DFT results

Task: estimate the AM05 result for HfTa4Fe (C2/m).
Answer: theoretical E_gap 0.00 eV

Q: What does rVV10 give for SrH2S2 (#164)?
A: The theoretical E_gap is 3.20 eV.

Q: What does HSEsol give for ZrTaHf6 (#38)?
A: The theoretical E_gap is 0.00 eV.

Task: estimate the HSE result for Cu4SnO5 (#87).
Answer: theoretical E_gap 0.00 eV

Q: What does B1WC give for Mg2Zn2SSe2Te (#38)?
A: The theoretical E_gap is 1.86 eV.

Q: What does LDA (VWN) give for B19 TiAu martensite (ε = +1.5% along [010], all other strain components zero)?
A: The theoretical E_gap is 0.00 eV.

Q: What does PBE0 give for SrHfSn2O6 (#216)?
A: The theoretical E_gap is 4.69 eV.

Q: What does evGW@r2SCAN give for Sr3Sb2O8 (#166) (under biaxial strain of -2% in the (0001) plane)?
A: The theoretical E_gap is 5.70 eV.

Q: What does GGA-PBEsol give for MgZn6Te7 (#160)?
A: The theoretical E_gap is 1.25 eV.

Q: What does rev-vdW-DF2 give for V2GaC (#194) (+2% biaxial (0001) strain at constant perpendicular cell length)?
A: The theoretical E_gap is 0.00 eV.

Q: What does PBEsol0 give for CdI2-type NiO2 (+1.6% [1-100] uniaxial strain)?
A: The theoretical E_gap is 3.32 eV.

Q: What does r2SCAN+D3(BJ) give for TiPtTe4 (P-3m1)?
A: The theoretical E_gap is 0.00 eV.

Q: What does HSE give for Ti2CuAl2 (I4mm)?
A: The theoretical E_gap is 0.00 eV.

Q: What does LDA give for AsSb (#225)?
A: The theoretical E_gap is 0.00 eV.
Measurements on AsSb (R3m) find a band gap of 0 eV (metallic, no gap).

Task: estimate the GGA-PBEsol result for Sr3HfFeRuO9 (#156).
Answer: theoretical E_gap 0.00 eV

Task: estimate the LDA result for AgGaS2 (#160).
Answer: theoretical E_gap 0.46 eV
Measurements on AgGaS2 (I-42d) find a band gap of 2.73 eV (direct).

Q: What does GGA-PBEsol give for ScSb (#198) (remark: doubtful: the gap is so narrow that the bands may be crossed or inverted)?
A: The theoretical E_gap is 0.02 eV.

Q: What does GW (G0W0 from r2SCAN) give for GeSi4C5 (#156)?
A: The theoretical E_gap is 2.64 eV.

Task: estimate the M08-SO result for Cd2MgSe3 (#71) (with the lattice vectors of Ca2MgSe3).
Answer: theoretical E_gap 2.77 eV

Task: estimate the GGA-PBEsol result for MnFe6Pd (#25).
Answer: theoretical E_gap 0.00 eV

Task: estimate the HSE result for YSbS (#59) (with the lattice vectors of YAsS).
Answer: theoretical E_gap 0.00 eV

Task: estimate the HSE result for Cr3PtN (#115).
Answer: theoretical E_gap 0.00 eV

Task: estimate the r2SCAN+D3(BJ)-ATM result for C5H6N2O4 (#2) (+3% biaxial (010) strain at constant perpendicular cell length).
Answer: theoretical E_gap 3.61 eV

Task: estimate the GGA-PBEsol result for BaY2Se3 (#164) (17% unlike-species pairs, P3m1 ordering).
Answer: theoretical E_gap 0.00 eV